Calculations on trigonal ordered In0.25Ga0.75Te0.5Se0.5 (space group P3m1, no. 156) with PBE+D4 yield an E_form of -0.38 eV atom⁻¹.
With GW (G0W0@PBE), we obtain for tetragonal lead titanate (space group P4mm, no. 99) a computed VBM–CBM gap of 3.49 eV.
Calculations on orthorhombic SnAg2BaSe4 (space group I222, no. 23) (+3% uniaxial strain along [001]) with DFT-PBEsol yield a V/N of 27.6 Å^3/atom. As measured, unstrained SnAg2BaSe4 (I222) has a volume of 27.81 Å³/atom (298 K, diffraction).
With DFT-PBEsol, we obtain for trigonal Al3AsBi2 (space group P3m1, no. 156) (on the lattice of Al3AsSb2) (remark: without LO-TO splitting) a top zone-centre optical mode of 364 cm⁻¹.